Q: What does r2SCAN meta-GGA give for V3GaN (space group I4mm)?
A: The density is 6.45 g/cm³, the cohesive energy is 4.91 eV/atom and the states at Fermi level is 0.554 per eV per atom.

Task: estimate the r2SCAN meta-GGA result for Cr2NiB2 (space group Immm).
Answer: density 6.74 g/cm³, energy above competing phases 2 meV/atom and cohesive energy 5.15 eV/atom

Task: estimate the r2SCAN meta-GGA result for YHgSn2 (space group P4/mmm).
Answer: net moment 0.00 μB per atom

Q: What does r2SCAN meta-GGA give for Na2AuAs (space group Cmcm)?
A: The energy of formation is -0.60 eV per atom.

Task: estimate the HSE06 hybrid DFT result for ThTaN3 (space group R3c).
Answer: calculated least direct gap 3.05 eV

Task: estimate the r²SCAN+rVV10 result for Rb2LiLaCl6 (space group P21/c).
Answer: net moment 0.00 μB per atom

Q: What does r²SCAN+U give for SrCrO2 (space group Amm2)?
A: The largest atomic moment is 2.85 μB, the magnetisation is 0.00 T and the lead of parallel spins over the best other order is -225 meV per magnetic atom.

Task: estimate the GGA-PBE result for KB2F7 (space group C2).
Answer: density 1.74 g/cm³, energy above competing phases 6 meV/atom and cohesive energy 5.08 eV/atom

Task: estimate the HSE06 hybrid DFT result for K3BiF6 (space group R3).
Answer: calculated least direct gap 6.31 eV, density 3.58 g/cm³ and energy above competing phases -1 meV/atom

Task: estimate the r²SCAN+U result for Li2Mo3F12 (space group P21/c).
Answer: density 4.02 g/cm³

Q: What does r2SCAN meta-GGA give for MgPt2In (space group I4/mmm)?
A: The density is 13.33 g/cm³, the cohesive energy is 4.62 eV/atom and the states at Fermi level is 0.22 per eV per atom.

Task: estimate the r2SCAN meta-GGA result for Nb4FeSi (space group P4/mcc).
Answer: energy of formation -0.26 eV per atom

Q: What does r²SCAN+rVV10 give for Ta3PoI5 (space group P-1)?
A: The net moment is 0.00 μB per atom.

Q: What does r²SCAN+rVV10 give for LuCuTe2 (space group R3m)?
A: The density is 7.40 g/cm³, the energy above competing phases is 28 meV/atom and the cohesive energy is 4.37 eV/atom.

Q: What does r2SCAN meta-GGA give for CaPbTi2O6 (space group I4mm)?
A: The volume is 12.5 Å³ per atom.

Q: What does HSE06 hybrid DFT give for CuNiF6 (space group P-1)?
A: The net moment is 0.12 μB per atom.

Q: What does GGA-PBE give for SmTmO3 (space group Pnma)?
A: The density is 8.51 g/cm³ and the energy above competing phases is 51 meV/atom.

Q: What does r2SCAN meta-GGA give for calcium metaborate (space group Imm2) (nonmagnetic calculation)?
A: The volume is 9.1 Å³ per atom.
In the lab, CaB2O4 (Pccn) shows a volume of 10.35 Å³/atom (diffraction).

Task: estimate the r²SCAN+rVV10 result for caesium hexachloroosmate(IV) (space group Fm-3m).
Answer: energy of formation -1.56 eV per atom

Task: estimate the r2SCAN meta-GGA result for Cs2GdAlO4 (space group I-4).
Answer: density 5.21 g/cm³, energy above competing phases 63 meV/atom and cohesive energy 5.27 eV/atom

Task: estimate the r²SCAN+rVV10 result for Li3YBi2 (space group P-3m1).
Answer: energy of formation -0.81 eV per atom

Q: What does r2SCAN meta-GGA give for Li3Sr2CrN4 (space group C2/c)?
A: The energy of formation is -0.86 eV per atom.

Q: What does r2SCAN meta-GGA give for NiPd (space group I41/amd)?
A: The volume is 12.9 Å³ per atom.

Task: estimate the r²SCAN+rVV10 result for TlCoBr3 (space group R-3c).
Answer: largest atomic moment 2.50 μB, magnetisation 0.00 T and lead of parallel spins over the best other order -131 meV per magnetic atom

Q: What does r2SCAN meta-GGA give for U2NiSi3 (space group Fmmm) (remark: the magnetic order is undecided)?
A: The largest atomic moment is 2.33 μB, the magnetisation is 0.27 T, the size of the spin polarisation at Fermi level is 5 % and the lead of parallel spins over the best other order is -27 meV per magnetic atom.

Task: estimate the a learned potential, which relaxed it where DFT didn't result for Si2CNCl (space group Pca21).
Answer: volume, as a learned potential alone relaxes it 14.16 Å³ per atom, formation energy, as a learned potential alone relaxes it -0.896 eV per atom and energy above rivals, as a learned potential alone relaxes it 66 meV per atom

Q: What does r2SCAN meta-GGA give for Cu2Be (space group Pnma) (nonmagnetic calculation)?
A: The volume is 10.2 Å³ per atom.

Q: What does GGA-PBE give for Cs3Ni2Cl7 (space group I4/mmm)?
A: The net moment is 0.00 μB per atom.

Task: estimate the r2SCAN meta-GGA result for GeW3O8 (space group P3m1).
Answer: bulk modulus 226 GPa

Task: estimate the r²SCAN+rVV10 result for LiCoN (space group P21/c).
Answer: energy of formation -0.28 eV per atom

Task: estimate the r²SCAN+rVV10 result for KFeBr4 (space group I41/a).
Answer: largest atomic moment 3.79 μB, magnetisation 0.00 T and lead of parallel spins over the best other order -6 meV per magnetic atom

Task: estimate the r2SCAN meta-GGA result for Os2VAl (space group P4/mmm).
Answer: net moment 0.00 μB per atom